First-principles data

hexagonal ZrO [P-62m], at 15 GPa by mBEEF → mean density of states in a window of roughly ±0.2 eV centred on EF 0.025 states/eV per atom
MgTeMoO₆ [P2₁2₁2], +3% (001) biaxial strain by DFT-HSE06 → calculated lowest direct band-gap energy E_dir 4.316 eV
C₆H₄ClNO [P2₁], -2% (100) biaxial strain by PBEsol+D3(BJ) → calculated lowest direct band-gap energy E_dir 0.567 eV
AgGaSe2 [P42/m] by DFT-HSE06 → crystal density 4.037 g/cc, mean nearest-neighbour distance 2.450 Å, a-axis lattice constant 6.615 Å, lattice constant c 6.308 Å, average Ga-site bond length (4 nearest neighbors) 2.434 Å [observed: AgGaSe2 (I-42d): density 5.71 g/cm³ (single crystal)]
CsUAgSe₃ [Cmcm] by DFT-HSE06 (remark: doubtful) → calculated energy gap 1.93 eV
Y₅LiIn₄ [P4/mmm], pressure: 2 GPa by rMS-RPBEl → mean density of states in a window of roughly ±0.2 eV centred on EF 0.671 states/eV per atom
HfPtSSe₃ [Cm] by PET-OMAD-S+D3(BJ) (machine-learned potential) → min. optical phonon freq. at Γ (imag. as negative) 73.62 1/cm
vacancy-ordered double perovskite Rb2SeBr6 [Fm-3m] by DFT (LDA) (remark: doubtful: it includes the strain energy of another functional's geometry) → formation enthalpy -1.22 eV per atom
Fe₄Pt₆CoNi [P4/mmm], pressure: 6 GPa by DFT-HSE06 → calculated energy gap 0.00 eV
LiMn3C [Pm-3m] by SevenNet-l3i5 (machine-learned potential) → atomic volume 11.9 Å3/atom
LiNbIrTl [F-43m] by DFT-r2SCAN → incompressibility 163 GPa
Zr₃In₂ [R3̄m] by PET-OMat-S (machine-learned potential) → elastic stiffness coefficient c44 36.65 GPa, Hill-averaged Poisson ratio 0.393, longitudinal wave velocity of the polycrystalline aggregate 4.023 km s⁻¹, polycrystalline transverse sound velocity 1.690 km s⁻¹, ΘD (elastic) 200.9 K
WCoGe [Pnma] by MACE-MPA-0 (machine-learned potential) → incompressibility 239 GPa
Sr₂CaCl₆ [C2/m] by DFT-PBEsol → longitudinal wave velocity of the polycrystalline aggregate 3.070 km s⁻¹, polycrystalline transverse sound velocity 1.690 km s⁻¹, ΘD (elastic) 186.4 K
Nb₃B₄ [Immm], uniaxially strained by +3.6% along [100] by DFT-r2SCAN → mean density of states in a window of roughly ±0.2 eV centred on EF 0.277 states/eV per atom, total energy per atom referenced to zero strain 19.95 meV/atom, applied uniaxial stress (σ > 0 for tension) 16.71 GPa
C6N6O3 [P21], at 4 GPa by HSE06+D3 (remark: doubtful: it relaxed to a cell whose proportions differ from the given one's by over 8%) → atomic volume 10.9 Å3/atom
Sn₂C₅Si [Pmm2] by DFT-PBEsol → atomic volume 12.5 Å3/atom
ScAg₃As₂O₈ [C2/m], +1.6% (100) biaxial strain by DD-PBE0 → calculated lowest direct band-gap energy E_dir 3.326 eV
Cs₄Se₂TeS₃ [Cc], P1 chemical order, 38% hetero-pairs by LMBJ (remark: doubtful: a label or description may not fit the structure that was computed) → calculated energy gap 1.75 eV
Ti₂CrRuN₄ [P3m1] by SevenNet-0 (machine-learned potential) → formation enthalpy -0.72 eV per atom
zinc-blende gallium(III) nitride, uniaxially strained by +0.8% along [110] by DFT-HSE06 → atomic volume 11.4 Å3/atom [observed: unstrained GaN (P63mc): volume 11.52 Å³/atom (diffraction)]
HfVS₃Te [P3m1], +3% (0001) biaxial strain by DFT (LDA) → mean density of states in a window of roughly ±0.2 eV centred on EF 0.510 states/eV per atom, spin polarisation in the vicinity of the Fermi level 81.41 %, largest local magnetic moment (spin contribution) 1.204 μB
Mn₃Al₅ [P4/mmm] by DFT-PBEsol (remark: without LO-TO splitting) → highest Γ-point phonon frequency 400 1/cm
Ta₂MnS₂Se₄ [P3m1], ferromagnetic order by r2SCAN+rVV10 → calculated energy gap 0.00 eV